DFT results

Within HSE06 hybrid DFT, Pb<sub>3</sub>Si<sub>4</sub> (space group R-3m) (on the lattice of Sn3Si4) is found to have a density of states within about 0.4 eV of the Fermi energy of 0.060 states/eV per atom.
Within WC, Fe3AlSi2 (space group P4/mmm) is found to have a density of states within about 0.4 eV of the Fermi energy of 0.634 states/eV per atom.
Mn<sub>6</sub>Bi<sub>3</sub>Se<sub>2</sub>S (space group C2/m) was studied in HSE06 hybrid DFT (remark: not the ground state), where its density of states within about 0.4 eV of the Fermi energy equals 0.189 states/eV per atom, its spin polarization near the Fermi level equals 19.60 %, its largest single-site spin moment (m<sub>max</sub>) equals 4.582 Bohr magnetons and its mixing enthalpy with respect to R-3m Mn<sub>2</sub>BiS and R-3m Mn<sub>2</sub>BiSe equals 1.838 meV per atom.
B2 ruthenium aluminide (space group Pm-3m) was studied in r2SCAN meta-GGA, where its density of states within about 0.4 eV of the Fermi energy equals 0.743 states/eV per atom, its G<sub>VRH</sub> equals 118.3 GPa, its aggregate Young's modulus Y (VRH) equals 301.4 GPa, its elastic stiffness coefficient c<sub>11</sub> equals 352.1 GPa, its elastic stiffness coefficient c<sub>12</sub> equals 158.2 GPa and its elastic stiffness coefficient c<sub>44</sub> equals 135.1 GPa. In the lab, it shows a shear modulus of 106 GPa (polycrystal, experimental column of Table 8) and a Young's modulus of 271 GPa (polycrystal, experimental column of Table 8).